* N4NbTiZr2 (C2/m), (010) surface plane, 7.9 Å thick: r2SCAN near-Fermi-level density of states (DOS, window half-width ≈ 0.2 eV) 0.488 states/eV per atom
* Ga2NbSc (P4/mmm), (110) surface plane, 10.2 Å thick: PBEsol γ_surf 1.39 J/m2
* Ru2Ni (P-3m1): PBE (remark: doubtful: it includes the strain energy of another functional's geometry) ΔHf 0.16 eV atom⁻¹
* ordered Sn0.5Ge0.5S2 (I-4): PET-OMat-S (machine-learned potential) bulk modulus B 14 GPa
* zinc blende AlP (F-43m), (110) surface plane, 9.7 Å thick: HSE06 computed band gap 1.72 eV [expt.: bulk AlP (cubic, F-43m): band gap = 2.42 eV]
* Cl2Fe (R-3m), 2D form, N = 3 layers: rev-vdW-DF2 near-Fermi-level density of states (DOS, window half-width ≈ 0.2 eV) 0.802 states/eV per atom, spin polarisation of the electronic states near the Fermi level -100 %, highest spin magnetic moment among all atomic sites 3.498 μB
* NbS3TeW (P3m1), neutral tungsten on the niobium site, +0.8% biaxial epitaxial strain on (0001) (ordered-phase indexing), 24-atom simulation cell, elemental phases as reference: PBE (remark: doubtful: it includes the strain energy of another functional's geometry) ΔEf 0.68 eV
* MoSi6W2 (C222), neutral molybdenum on the silicon site (next to 3 Mo, 5 Si and 2 W), relative to the pure elements, supercell of 36 atoms: PBEsol ΔEf 2.86 eV
* Sn4S5Se3 (Pm), sheet, 1 layer: LDA computed lowest direct bandgap 0.928 eV [expt.: bulk SnS1.25Se0.75 (alloy, P-3m1): optical gap = 1.71 eV (300 K, piezoreflectance)]
* ordered Hf0.6Zr0.4 (C2/m), (001) surface plane, 7.2 Å thick: PBE γ_surf 1.71 J/m2
* NiRu3 (P-6m2), neutral vacant nickel site, +1% biaxial (0001) strain, 36-atom supercell, Ru-rich conditions: PBE ΔEf 2.03 eV
* RhPb2 (I4/mcm), (101) surface, 11.0 Å film: RPBE (remark: doubtful: it includes the strain energy of another functional's geometry) γ_surf 0.39 J/m2
* In6S2Se3Te, 2D form: PBEsol computed widest gap in the density of states around EF 1.644 eV, computed HOMO-LUMO gap 1.644 eV
* ordered PbS0.5Se0.5 (R-3m): optB88-vdW volume 28.2 Å³ per atom
* Ta2NbC2Si (I4mm), (110) surface, 8.7 Å film: r2SCAN+rVV10 near-Fermi-level density of states (DOS, window half-width ≈ 0.2 eV) 0.335 states/eV per atom
* ramsdellite MnO2 (Pnma), (100) surface, 18.1 Å film: PBE+U (remark: not the ground state) highest spin magnetic moment among all atomic sites 3.228 μB
* LaLu2O6Y (Pm): r2SCAN (remark: doubtful: it includes the strain energy of another functional's geometry) mixing enthalpy with respect to Pm La3YO6 and Pm Lu3YO6 27.00 meV/atom
* L12 Ag3Au (Pm-3m): PBE volume 17.8 Å³ per atom
* Ag2In3 (P-3m1): PBE a-axis length 4.798 Å, lattice parameter c 6.022 Å, volumetric mass density 7.747 g cm⁻³, mean NN distance 2.922 Å, shortest interatomic distance 2.917 Å
* α-cristobalite-like CO2 (P4_12_12), (100) surface plane, 8.2 Å thick: HSE06@PBE CBM depth below vacuum 3.53 eV
* Co4CrTi (F-43m), neutral titanium on the cobalt site, 24-atom supercell: PBE average outward breathing displacement of the defect's nearest neighbours 0.019 Å, maximum displacement of a host atom from its unrelaxed position 0.099 Å
* BPTa2 (R-3m), (11-20) surface plane, 5.0 Å thick: r2SCAN+rVV10 γ_surf 2.84 J/m2
* NbO10TaV2 (Amm2): SCAN (remark: doubtful) hole eff. mass (directional harmonic avg.) 1.745 mₑ
* As4Fe (C2/c): PBEsol shortest interatomic distance 2.301 Å
* Cd2SiGeAs4 (I-4): mBJ computed widest gap in the density of states around EF 0.988 eV, computed HOMO-LUMO gap 0.988 eV
* Pd2Si (P-62m), (10-10) surface plane, 11.3 Å thick: PBE mean NN distance 2.435 Å, slab thickness d between the centres of the outermost atoms 9.743 Å, shortest interatomic distance 2.379 Å
* Hf3Sb (P63/mmc), (0001) surface, 7.7 Å film: PBE+rVV10L near-Fermi-level density of states (DOS, window half-width ≈ 0.2 eV) 1.105 states/eV per atom
* MgZnSe2 (P-4m2): PBE ⟨ε∞⟩ 5.829, direction-averaged n(0) 2.414
* TiMoCo (Ima2), Pt substituting for Co, 1 in 8: PBEsol a-axis length 4.831 Å, lattice constant b 5.882 Å, lattice parameter c 5.925 Å, doped-site bond distance d_avg, averaged over the 10 nearest neighbours 2.578 Å, relative variation of the volume per atom 2.274 %
* Al2Ga2Hf3Sc (C2/m): MACE-MPA-0 (machine-learned potential) volume 18.5 Å³ per atom
* Cu2H (C2/m), neutral boron in an interstitial position, 36-atom supercell: LDA near-Fermi-level density of states (DOS, window half-width ≈ 0.4 eV) 0.169 states/eV per atom
* beta-BaFe2S4: SCAN highest spin magnetic moment among all atomic sites 3.126 μB